LiTiO(PO4) (Pna21) by DD-r²SCANH -> calculated energy band gap 6.41 eV
LiBaPt (P4/nmm) by r²SCAN+rVV10 -> calculated energy band gap 0.00 eV
KRh$_2$P$_2$ (I4/mmm) by r²SCAN+rVV10 -> calculated energy band gap 0.00 eV
ThOS (P4/nmm) by DFT-HSE06 -> calculated energy band gap 2.05 eV; vs experiment: band gap = 2.22 eV (single crystal, single-crystal optical absorption)
Tl$_3$NbS$_4$ (I$\bar{4}$3m) by G0W0 with spin-orbit coupling -> calculated energy band gap 2.94 eV; vs experiment: optical gap = 2.5 eV (optical transmittance edge)
CsAs$_4$O$_6$F (P6/mmm) by DFT-HSE06 -> calculated energy band gap 4.70 eV
InAsO$_4$·H$_2$O (P$\bar{1}$) by DFT-HSE06 -> calculated energy band gap 4.36 eV
LaPaO$_4$ (P4/mmm) by DFT-HSE06 -> calculated energy band gap 3.88 eV
Na$_3$LuBr$_6$ (C2) by r²SCAN+rVV10 -> calculated energy band gap 5.13 eV
ScMnAs (P$\bar{6}$2m) by DFT-r2SCAN -> calculated energy band gap 0.00 eV
CdPbI₃ (No. 164) by r²SCAN+rVV10 -> calculated energy band gap 2.13 eV
Ba$_2$PtAg (Amm2) by DFT-r2SCAN -> calculated energy band gap 0.00 eV
KSrVO$_4$ (Pnma) by DD-r²SCANH with spin-orbit coupling -> calculated energy band gap 7.21 eV
NiAs-type ScTe (P6$_3$/mmc) by DFT-PBE -> calculated energy band gap 0.00 eV
Cs2ZnH4 (Pnma) by DFT-HSE06 -> calculated energy band gap 4.96 eV
LiBaBi (P6$_3$/mmc) by HSE06+D3 -> calculated energy band gap 0.94 eV
Ba$_2$ZnTeO$_6$ (R$\bar{3}$m) by DFT-HSE06 -> calculated energy band gap 3.84 eV; vs experiment: band gap = 3.52 eV (12-layer polytype, powder, UV-visible absorption)
TiNbPt8 (P-4m2) by DFT-r2SCAN -> calculated energy band gap 0.00 eV
Ta$_2$SiB$_2$ (Cmmm), no spin by r²SCAN+rVV10 -> calculated energy band gap 0.00 eV
Rb4MgCdO4 (I222) by DD-r²SCANH with spin-orbit coupling -> calculated energy band gap 4.82 eV
ordered Sr$_{0.2}$Ca$_{0.8}$O (I4/m) by DFT-r2SCAN -> calculated energy band gap 4.08 eV
MgScAlO$_4$ (R3m) by DFT-HSE06 -> calculated energy band gap 6.11 eV
Th$_3$P$_4$ (I$\bar{4}$3d) by DFT-r2SCAN -> calculated energy band gap 0.53 eV; vs experiment: band gap = 0.44 eV (experimental value quoted from Schoenes et al.)
IrTe$_2$ (Pnma) by DFT-r2SCAN -> calculated energy band gap 0.00 eV; vs experiment: IrTe2 (C2/m): band gap = 0 eV (a metal, no gap)